Li2TaNbO6 (R3), Li on Ta's site, in the growth that favours it most
functional: r2SCAN with HSE06 band edges
remark: further charges may be stable
energy of formation for net charge +1 with the electron chemical potential at the VBM: 3.40 eV
energy of formation for net charge 0 with the electron chemical potential at the VBM: 5.14 eV
energy of formation for net charge -1 with the electron chemical potential at the VBM: 7.28 eV
energy of formation for net charge -2 with the electron chemical potential at the VBM: 9.96 eV
energy of formation for net charge -4 with the electron chemical potential at the VBM: 13.11 eV

NaLuS₂ (sodium lutetium sulfide) (R3̄m), N incorporated on the S sublattice (NS)
functional: r2SCAN with HSE06 band edges
0–0 transition energy for electron capture starting from charge state 0: 2.51 eV
Franck–Condon shift for electron capture at charge 0: 0.67 eV
⟨ħω⟩ (e⁻ capture, initial q = 0): 26 meV
lower bound on the HR factor for electron capture at charge 0: 25.5
classical CC-diagram barrier to nonradiative electron trapping by a defect of charge 0: 1.25 eV
photoluminescence peak energy for radiative recombination of a conduction-band electron with the defect in charge state 0: 1.84 eV

Li₂In₂SiSe₆ (Cc), Li-on-In antisite (LiIn), Wyck. 4a, frac. coords. 0.34 0.07 0.01
functional: DD-RSH-CAM
remark: further charges may be stable
(0/2-) level relative to the valence band maximum: 1.35 eV
(0/2-) level's depth below the conduction band minimum: 1.65 eV

marcasite iron disulfide (1 0 1) (Pnnm), S termination above Fe
functional: DFT-r2SCAN
Δz of surface S (positive away from the slab center): -0.07 Å

AgCd₂GaS₄ (Pmn2₁), Eu incorporated on the Cd sublattice (EuCd)
functional: r2SCAN with HSE06 band edges
0–0 transition energy for electron capture starting from charge state +1: 1.36 eV
Franck–Condon shift for electron capture at charge +1: 0.14 eV
photoluminescence peak energy for radiative recombination of a conduction-band electron with the defect in charge state +1: 1.23 eV
300 K emission peak width (FWHM) for capture of a CBM electron by the +1 charge state: 0.20 eV

La0.5Sr0.5Rh2Ge2 (I4/mmm), random alloy
functional: DFT-r2SCAN
ΔH_mix: 2.9 meV per atom
regular-solution interaction parameter: 0.059 eV per shared site
density: 8.18 g cm⁻³
excess volume relative to Vegard's law: -0.2 %

FeSi2 (Cmce), (110) surface, ending in Si over Si and Si
functional: DFT-r2SCAN
workfunction: 5.00 eV
observed: FeSi2 (Cmce): work function = 4.7 eV (film, ultraviolet photoelectron spectroscopy)

α'-strontium orthosilicate (0 1 0) (Pnma), O termination above Sr₂SiO₂
functional: DFT-r2SCAN
Δz of surface O (positive away from the slab center): -0.07 Å

α-germanium selenide (Pnma), electron self-trapping
functional: r2SCAN+rVV10
remark: no self-trapped carrier was found
trapping energy E_trap: 0.00 eV

CaCrF₅ (1 1 2̄) (C2/c), F termination above F, F and Ca₂Cr₂F₄
functional: r2SCAN+U
Δz of surface F (positive away from the slab center): -0.06 Å

Li₂MgBr₄ (Cmmm), Li monovacancy (VLi), in the growth limit that most favours this defect
functional: r2SCAN with HSE06 band edges
remark: further charges may be stable
defect formation energy E^f for a mid-gap Fermi level: -0.07 eV

rock-salt yttrium antimonide, neutral Y monovacancy (VY), under yttrium-rich conditions
functional: r2SCAN+rVV10
defect formation energy: 5.37 eV

antiferrodistortive strontium titanate (0 0 1), SrO termination above TiO₂, from the bulk band edges
functional: DFT-r2SCAN
IP: 3.77 eV
observed: SrTiO3 (cubic perovskite, Pm-3m): ionisation energy = 7.5 eV ((001) face, photoelectron spectroscopy)

Sr₆CaZr(BO₃)₆ (R3̄), Be incorporated on the B sublattice (BeB)
functional: DFT-HSE06
(+/-) level relative to the valence band maximum: 1.50 eV
(+/-) level's depth below the conduction band minimum: 4.58 eV

NiRu3Al4 (Pmmm), (011) surface, ending in RuAl over RuAl and RuAl and, on the other side, ending in NiAl over RuAl
functional: DFT-r2SCAN
average surface energy of the two slab faces: 2.69 J/m2
average isotropic surface stress (positive = tensile): 1.3 N/m

NdAu₂Ge₂ (1 0 1) (I4/mmm), a half-occupied layer of Nd termination above Au
functional: DFT-r2SCAN
γ_surf: 0.92 J/m2

ZrSiO4 (I41/amd), vacancy of O next to a vacancy of O
functional: DFT-HSE06
(2-/3-) level relative to the valence band maximum: 6.17 eV
(2-/3-) level's depth below the conduction band minimum: 0.28 eV

Hf₃B₄ (0 1 1) (Immm), Hf termination above Hf and B
functional: DFT-r2SCAN
workfunction: 3.67 eV

Sr(SCN)2 (C2/c), S on N's site
functional: r2SCAN with HSE06 band edges
300 K emission peak width (FWHM) for capture of a CBM electron by the +1 charge state: 0.55 eV

Y₆WO₁₂ (R3̄), Cr incorporated on the W sublattice (CrW)
functional: r2SCAN with HSE06 band edges
remark: further charges may be stable
(3+/2+) level relative to the valence band maximum: 0.58 eV
(3+/2+) level's depth below the conduction band minimum: 3.96 eV
(2+/0) level relative to the valence band maximum: 1.17 eV
(2+/0) level's depth below the conduction band minimum: 3.36 eV
(0/-) level relative to the valence band maximum: 1.64 eV
(0/-) level's depth below the conduction band minimum: 2.90 eV

sinoite (disilicon dinitride oxide), Mo incorporated on the Si sublattice (MoSi)
functional: DFT-HSE06
0–0 transition energy for electron capture starting from charge state +1: 4.26 eV
Franck–Condon shift for electron capture at charge +1: 0.93 eV
⟨ħω⟩ (e⁻ capture, initial q = +1): 109 meV
lower bound on the HR factor for electron capture at charge +1: 8.5
classical CC-diagram barrier to nonradiative electron trapping by a defect of charge +1: 2.98 eV
photoluminescence peak energy for radiative recombination of a conduction-band electron with the defect in charge state +1: 3.33 eV

Ba₂Mg₁₂Sn₇ (112̄0) (P3̄), Mg termination above Sn and, on the other side, Sn termination above Mg
functional: DFT-r2SCAN
average surface energy of the two slab faces: 0.76 J/m2
average isotropic surface stress (positive = tensile): 0.7 N/m

Ag₂PdO₂ (0 1 1) (Immm), Ag termination above O, from the bulk band edges
functional: DFT-r2SCAN
IP: 5.47 eV

Hg₂(AsO₄)F (C2/c), Si incorporated on the As sublattice (SiAs)
functional: DD-RSH-CAM
remark: further charges may be stable
(0/-) level relative to the valence band maximum: 1.56 eV
(0/-) level's depth below the conduction band minimum: 2.19 eV